Simulation summary

TiMoCo2Si2 [P2_1/m]; GGA-PBE; volume: 12.8 Å³/atom
BaYbPBr [R3m]; MACE-MPA-0+D3(BJ) (machine-learned potential); volume: 31.0 Å³/atom
ordered ZnS0.5Te0.5 [R3m]; PBE+D3; volume: 23.7 Å³/atom
PtNi3Si4 [Pmc2_1]; GFN1-xTB (tight binding) (remark: doubtful: it relaxed to a cell whose proportions differ from the given one's by over 8%); volume: 14.6 Å³/atom
ordered Cd0.5Zn0.5Se [P-4m2]; Stillinger-Weber (force field); volume: 25.1 Å³/atom
breithauptite (nickel antimonide) [P6_3/mmc]; GGA-PBE; volume: 18.0 Å³/atom; vs measured: volume 17.22 Å³/atom (diffraction)
scandium aluminate [R3c]; rigid-ion Morse (force field); volume: 10.0 Å³/atom; vs measured: ScAlO3 (Pnma): volume 9.30 Å³/atom (283 K, diffraction)
MnRhCd2 [Fm-3m]; SevenNet-0 (machine-learned potential); volume: 17.3 Å³/atom
TaN [P63/mmc]; PET-MAD-S 1.6 (machine-learned potential); volume: 10.7 Å³/atom; vs measured: volume 9.89 Å³/atom (diffraction)
α-titanium [P6_3/mmc]; GFN1-xTB (tight binding); volume: 18.3 Å³/atom; vs measured: volume 17.66 Å³/atom (diffraction)
SiO2 [P6222]; SevenNet-0 (machine-learned potential); volume: 14.0 Å³/atom; vs measured: volume 13.23 Å³/atom (diffraction)
Lu2AsPO8 [I-4m2], (100) plane strained biaxially by +0.8%; SevenNet-0+D3(BJ) (machine-learned potential); volume: 12.1 Å³/atom
BiSc2InN4 [P4/mmm], (001) plane strained biaxially by +1%; GGA-PBEsol; volume: 13.1 Å³/atom
ordered Zr0.25Ti0.75N [C2/m], +0.75% uniaxial deformation along [001]; GGA-PBE; volume: 10.3 Å³/atom
trigonal Te [P3121], +2% biaxial strain in the (0001) plane; GGA-PBE; volume: 36.0 Å³/atom; vs measured: unstrained Te (P3121): volume 33.94 Å³/atom (diffraction)
scandium tantalate [P-4m2]; MACE-MPA-0+D3(BJ) (machine-learned potential); volume: 10.5 Å³/atom
NbMoO4 [Cm]; PBE+D3(BJ); volume: 11.8 Å³/atom
matlockite-type BaFCl [P4/nmm], at 2 GPa; PET-OMat-S (machine-learned potential); volume: 23.3 Å³/atom; vs measured: BaFCl (P4/nmm) at ambient pressure: volume 23.56 Å³/atom (diffraction)
CdAsTe3 [C2/m], (001) plane strained biaxially by -2%; PBE+D3(BJ); volume: 29.8 Å³/atom
Mo3Ru5 [Pmm2], (001) plane strained biaxially by -3%; GGA-PBE; volume: 14.0 Å³/atom
Y2GeMoS8 [I-4m2], (001) plane strained biaxially by -1%; GGA-PBEsol; volume: 23.9 Å³/atom
CdHg4Te5 [I-4m2]; Stillinger-Weber (force field); volume: 33.8 Å³/atom
Ti3Cu2Al2 [I4mm]; EAM (force field); volume: 15.9 Å³/atom
Au3TaS2Te2 [Cmm2], (010) plane strained biaxially by -1.6%; SCAN; volume: 26.5 Å³/atom